DFT results

## gamma-lithium aluminate, N_O, 12.5% N
B3LYP results
remark: doubtful
calculated widest DOS gap near the Fermi level EF: 3.006 eV

## WS2 (tungsten disulfide), W_S^{×} in a sheet, 36-atom cell
PBE results
calculated widest DOS gap near the Fermi level EF: 0.702 eV
calculated HOMO-LUMO energy gap ΔEHL: 0.182 eV

## Ge3 Si5 [R3m]
PBEsol results
calculated widest DOS gap near the Fermi level EF: 0.344 eV
calculated HOMO-LUMO energy gap ΔEHL: 0.344 eV

## beta-germanium nitride, Sb_Ge, 1 in 12
r²SCAN results
calculated widest DOS gap near the Fermi level EF: 1.611 eV
calculated HOMO-LUMO energy gap ΔEHL: 0.000 eV

## Br1 Cl2 K3 [P-6m2], V_K^{×} (next to 6 Cl), 24-atom cell
PBE0 results
calculated widest DOS gap near the Fermi level EF: 6.080 eV
calculated HOMO-LUMO energy gap ΔEHL: 0.000 eV

## Br1 I1 K1 Rb1 [P4/mmm], V_Br^{×}, 32-atom cell
PBEsol results
remark: doubtful: the moment doesn't fit the electron count, so bands are partly filled on this k-mesh
calculated widest DOS gap near the Fermi level EF: 3.401 eV
calculated HOMO-LUMO energy gap ΔEHL: 0.000 eV

## Mg1 O4 Zn3 [P3m1], V_Mg^{×}, 32-atom cell
PBE0 results
remark: doubtful: the moment doesn't fit the electron count, so bands are partly filled on this k-mesh
calculated widest DOS gap near the Fermi level EF: 1.996 eV
calculated HOMO-LUMO energy gap ΔEHL: 0.000 eV
net spin magnetisation per cell: 1 μ_B
highest spin moment of any atom: 0.361 μ_B
experiment: Mg0.25Zn0.75O (alloy, wurtzite, P63mc): band gap 3.8 eV (film, 300 K, optical absorption)

## rutile manganese(II) fluoride, Fe_Mn, 1 in 8
HSE06 results
remark: doubtful
calculated widest DOS gap near the Fermi level EF: 3.589 eV
experiment: undoped MnF2 (rutile, P42/mnm): band gap 9.0 eV

## LiNbO3-type zinc metatitanate
PBE+U results
calculated widest DOS gap near the Fermi level EF: 3.323 eV
calculated HOMO-LUMO energy gap ΔEHL: 3.323 eV
experiment: ZnTiO3 (R-3): band gap 3.1 eV

## GaAlAs2 [Cm], neutral Al-on-Ga antisite (site 2 of 4), 32-atom cell
HSE06@PBE results
calculated widest DOS gap near the Fermi level EF: 1.916 eV
calculated HOMO-LUMO energy gap ΔEHL: 1.916 eV

## Bi1 Sb3 Se3 Te3 [Cm], Te_i^{×}, 30-atom cell
revPBE+D3 results
calculated widest DOS gap near the Fermi level EF: 0.214 eV
calculated HOMO-LUMO energy gap ΔEHL: 0.214 eV

## As1 Mg3 Sb1 [Pm], Sn_As, 1 in 6
r²SCAN results
remark: doubtful: the moment doesn't fit the electron count, so bands are partly filled on this k-mesh
calculated widest DOS gap near the Fermi level EF: 0.293 eV
calculated HOMO-LUMO energy gap ΔEHL: 0.000 eV